formula & symmetry & case & functional & result & measured \\
\hline
Pb2TlTaO6 & Fm-3m, no. 225 & - & DFT (PBE) & lattice constant a 8.410 Å; volumetric mass density 10.00 g/cm³; average distance from each atom to its closest neighbor 2.209 Å & - \\
Ti2VCN2 & C2/m & Immm order & DFT (PBEsol) & lattice constant a 5.104 Å; b 8.924 Å; unit cell dimension c 2.969 Å; volumetric mass density 5.634 g/cm³; average distance from each atom to its closest neighbor 2.077 Å & - \\
wurtzite GaP & - & - & DFT (PBE) & lattice constant a 3.882 Å; unit cell dimension c 6.395 Å; volumetric mass density 4.008 g/cm³; average distance from each atom to its closest neighbor 2.381 Å & GaP (P63mc): a = 3.842, c = 6.335 Å (nanostructure, synchrotron X-ray diffraction); GaP (zincblende, F-43m): density = 4138 kg/m³ (298 K) \\
TaP & I41md, no. 109 & - & DFT (PBEsol) & lattice constant a 3.313 Å; unit cell dimension c 11.30 Å; volumetric mass density 11.35 g/cm³; average distance from each atom to its closest neighbor 2.512 Å; minimum first-shell distance around Ta 2.512 Å; maximum distance from Ta to its first-shell neighbors 2.523 Å & a = 3.319, c = 11.341 Å (NbAs type), density = 10.9 g/cm³ (NbAs type) \\
NiSi3P4 & I-42m, no. 121 & under 6 GPa & DFT (PBE) & lattice constant a 5.116 Å; unit cell dimension c 10.26 Å; volumetric mass density 3.298 g/cm³; average distance from each atom to its closest neighbor 2.177 Å; minimum first-shell distance around Ni 2.135 Å; maximum distance from Ni to its first-shell neighbors 2.135 Å & NiSi3P4 (tetragonal famatinite type, I-42m) at ambient pressure: a = 5.155, c = 10.345 Å (300 K, powder XRD) \\
KScTi2O6 & Pmm2, no. 25 & under 10 GPa & DFT (PBEsol) & lattice constant a 3.299 Å; b 7.383 Å; unit cell dimension c 4.682 Å; volumetric mass density 4.016 g/cm³; average distance from each atom to its closest neighbor 1.923 Å; minimum first-shell distance around K 2.461 Å & - \\
Hf3Ge2 & P4/mbm, no. 127 & - & r2SCAN meta-GGA & lattice constant a 7.115 Å; unit cell dimension c 3.702 Å; volumetric mass density 12.06 g/cm³; average distance from each atom to its closest neighbor 2.701 Å; minimum first-shell distance around Ge 2.630 Å; maximum distance from Ge to its first-shell neighbors 2.843 Å & a = 7.06, c = 3.72 Å (U3Si2 type) \\
Ni3Al4 & C2/m & -2.4% biaxial strain in the (100) plane & DFT (PBEsol) & lattice constant a 11.60 Å; b 3.749 Å; unit cell dimension c 4.638 Å; volumetric mass density 4.892 g/cm³; average distance from each atom to its closest neighbor 2.362 Å; minimum first-shell distance around Ni 2.361 Å & - \\